Computed values

According to PBE, Zr2CSi (space group R-3m) has an average DOS within approximately ±0.2 eV of the Fermi level of 0.356 states/eV per atom and a ⟨vF⟩ of 5.636 10⁵ m/s. According to SCAN, MgCo6Si6 (space group P6/mmm) has a theoretical band gap Eg of 0.00 eV. At the PBE level, wurtzite InP (space group P63mc) shows a Debye temperature (elastic) of 289.0 K. In experiments on InP (F-43m), the Debye temperature is 425 K. At the MACE-MPA-0 (machine-learned potential) level, Te2MoO9 (space group P4/mmm) shows an atomic volume of 14.1 Å³ per atom. At the WC level, AlBaBO3F2 (space group P-62c) (uniaxial strain ∥ [0001]: +1.5%, transverse dimensions constant) shows a theoretical band gap Eg of 6.23 eV. Experiment gives unstrained AlBaBO3F2 (P-62c) an optical gap of 7.52 eV (UV absorption edge). According to PBEsol, ordered PtPdGe0.5Si1.5 (space group Pm) has a formation enthalpy of -0.63 eV atom⁻¹. According to SevenNet-l3i5+D3(BJ) (machine-learned potential), ordered Si0.5Ge0.5ZrO4 (space group Pmm2) (under 2 GPa pressure) has an atomic volume of 10.4 Å³ per atom. According to PBE, a two-dimensional (2D) nanosheet of GeSb2SeTe3 (uniaxial strain of +0.5% parallel to the shortest primitive vector) (remark: doubtful: the k-points may have missed a band edge, or a crossing of bands) has an ionization potential (IP) of 4.95 eV.